crystal & space group & system & expt. & method & remark & result \\
\hline
AgHg$_2$BSe$_4$ & No. 82 & - & - & r2SCAN+rVV10 & - & energy of formation -0.16 eV/atom \\
ordered MgSe$_{0.2}$S$_{0.8}$ & No. 166 & - & - & DFT (r2SCAN) & - & energy of formation -1.62 eV/atom \\
LiSrGaN$_2$ & No. 14 & - & - & hybrid DFT (HSE06) & - & calculated band gap 3.06 eV \\
LiYb$_2$Cl$_5$(310) slab & No. 15 & - & - & r2SCAN+rVV10 & perhaps lowered by a distortion & surface energy 0.52 J/m2 \\
monoclinic tridymite (silicon(IV) oxide) & No. 9 & F interstitial & - & DFT (r2SCAN) & - & volume that one added F atom takes up 18.7 Å³; change of the cell's net moment with one F atom added 1 μB \\
La2MoO6 & I-42m & - & - & DFT (r2SCAN) & - & depth of the self-trapped electron's level 2.01 eV; electron self-trapping energy 0.87 eV; self-trapping energy of an electron on a metal or metalloid 0.87 eV \\
AgZnGaTe$_3$(100) slab & No. 8 & - & - & r2SCAN+rVV10 & may be polar & surface energy 0.48 J/m2 \\
3R-tantalum(IV) selenide & - & - & - & r2SCAN+rVV10 & - & exfoliation energy 21.8 meV/Å²; exfoliation energy without the dispersion term 4.44 meV/Å² \\
BiAs$_2$S$_4$ & No. 1 & - & - & r2SCAN+rVV10 & - & net moment 0.00 μB/atom \\
CaHg3Sn & I4mm & (116) surface & - & DFT (r2SCAN) & perhaps lowered by a distortion & surface energy 0.34 J/m2 \\
ordered CuGa$_{0.5}$Al$_{0.5}$S$_2$ & No. 82 & Mn interstitial & - & r2SCAN, against HSE06's band edges & - & defect's donor level, below the conduction-band bottom 0.61 eV; defect's deepest level, from the nearer band edge 0.61 eV \\
Cs$_2$PbBr$_6$(111) slab & No. 225 & - & - & r2SCAN+rVV10 & - & surface energy 0.15 J/m2 \\
Th$_2$Zr$_3$Si$_4$(110) slab & No. 92 & - & - & RPBE & - & adsorption energy of whole N2 in RPBE -2.04 eV \\
CuGeAsTe(112) slab & No. 24 & - & - & RPBE & relaxed again to a volume 9% larger than its try's & adsorption energy of C by RPBE 3.29 eV \\
BaSnS$_2$ & No. 14 & - & - & the study of doping limits (r2SCAN+rVV10, against HSE06's band edges) & - & n-type doping limit below the conduction-band bottom 0.45 eV \\
RhAsPo & P213 & - & - & DFT (r2SCAN) & - & energy of formation -0.39 eV/atom \\
Tm$_2$Mg$_3$Ru & No. 123 & - & - & DFT (r2SCAN) & - & volume 22.8 Å³/atom \\
Ga2MoO6 & P42/mnm & - & - & r2SCAN+rVV10 & - & shear modulus 103 GPa; Young's modulus 268 GPa \\
CsCl-type TiCo & - & spin-restricted & TiCo (Pm-3m): shear modulus = 54 GPa, Young's modulus = 143 GPa & DFT (r2SCAN) & - & shear modulus 27.4 GPa; Young's modulus 78.6 GPa \\
Pd2ZrGa & Fm-3m & - & - & DFT (r2SCAN) & - & volume 16.5 Å³/atom \\
ScGa2 & Imma & - & - & r2SCAN+rVV10 & - & net moment 0.00 μB/atom \\
Pd2Si & P-62m & - & volume = 13.94 Å³/atom (diffraction) & DFT-PBEsol & - & volume 13.9 Å³/atom \\
ordered Cd$_{0.5}$Zn$_{0.5}$Te & No. 115 & - & - & r2SCAN, for its lowest face & - & surface energy 0.28 J/m²; ionisation energy of the face 5.46 eV \\
rock salt baria & - & - & - & DFT-PBEsol & - & volume 20.7 Å³/atom \\